Simulation summary

## Na2PbSnCl6 (R3), -3% uniaxial strain along [0001], other dimensions held
HSE06 results
calculated min. direct gap: 4.444 eV

## orthorhombic Ga4PAs3 (No. 25)
PBEsol results
calculated min. direct gap: 0.720 eV
experiment: Ga4PAs3 (alloy, F-43m): band gap 1.72 eV (film, photoluminescence)

## RhAsS (P213)
DD-RSH-CAM+SOC results
calculated min. direct gap: 2.052 eV

## ScAl3N4 (Amm2), -2.4% uniaxial strain along [010], other dimensions held
HSE06 results
calculated min. direct gap: 4.457 eV

## monoclinic SnSi2Ge2 (No. 8), at 1.5 GPa
rev-vdW-DF2 results
remark: doubtful: the k-points may have missed a band edge, or a crossing of bands
calculated min. direct gap: 0.468 eV

## trigonal LaZrNbO6 (No. 149)
r2SCAN+D3(BJ)-ATM results
calculated min. direct gap: 4.314 eV

## tetragonal LiKSO4 (No. 82), on the lattice of LiAgSO4
r2SCAN+D3(BJ) results
calculated min. direct gap: 6.665 eV

## ferroelectric orthorhombic HfO2, at 5 GPa
TASK results
calculated min. direct gap: 5.951 eV
experiment: HfO2 (phase not stated) at ambient pressure: smallest direct gap 5.9 eV

## RbAgO2 (C2/c)
r2SCANh results
calculated min. direct gap: 2.699 eV

## Sc2InGaN4 (R3m)
AM05 results
calculated min. direct gap: 1.366 eV

## rhombohedral LaSc3O6 (No. 148), on the lattice of YSc3O6
HSE06 results
calculated min. direct gap: 5.877 eV

## trigonal InAl2N3 (No. 164), +0.8% uniaxial strain along [11-20]
HSE06 results
calculated min. direct gap: 4.162 eV

## Ga2Se2Te (I41md), +0.5% uniaxial strain along [001]
B3PW91 results
calculated min. direct gap: 2.935 eV

## orthorhombic Cd4STe3 (No. 25)
HSE06 results
calculated min. direct gap: 1.344 eV

## Ga3P2As (P63mc)
RS-DDH results
calculated min. direct gap: 1.691 eV

## rhombohedral Ba2LaNbO6 (No. 148)
HISS+SOC results
calculated min. direct gap: 5.452 eV

## antiferroelectric KCN, +2.25% shear strain between [001] and [100]
HSE06 results
calculated min. direct gap: 7.131 eV

## BaCaSn2Te4 (P2/m)
mBEEF results
calculated min. direct gap: 1.335 eV

## rhombohedral CsAg2RhCl6 (No. 148)
DD-RSH-CAM results
calculated min. direct gap: 5.356 eV

## hexagonal SrZnOTe (No. 186), +1.5% biaxial strain in the (10-10) plane
r2SCAN results
calculated min. direct gap: 2.278 eV

## tetragonal AgSc2AsSe2 (No. 119)
HSE06 results
calculated min. direct gap: 2.424 eV
direction-averaged hole mass m_h (harmonic mean): 0.987 mₑ

## Pb2Be2SSe3 (P3m1)
HSE06 results
calculated min. direct gap: 1.323 eV

## rhombohedral CaBi2ZrO6 (No. 146), at 6 GPa
HSE06 results
calculated min. direct gap: 4.307 eV

## trigonal CsCdTlCl6 (No. 149), +0.75% biaxial strain in the (0001) plane
PBEsol results
calculated min. direct gap: 2.452 eV